Fe2P2O7 (P21/c): calculated and measured properties

Volume
- calculated, PET-OMat-S (machine-learned potential): 11.5 Å³/atom
- calculated, r2SCAN+U: 11.09 Å³/atom
- calculated, r2SCAN+rVV10: 10.86 Å³/atom
- calculated, CHGNet 0.3.0 (machine-learned potential): 11.47 Å³/atom
- calculated, PBEsol: 10.83 Å³/atom
- calculated, HSE06: 11.29 Å³/atom
- calculated, r2SCAN: 10.98 Å³/atom
- calculated, SevenNet-0 (machine-learned potential): 11.43 Å³/atom
- expt.: 10.37 Å³/atom (296 K, diffraction)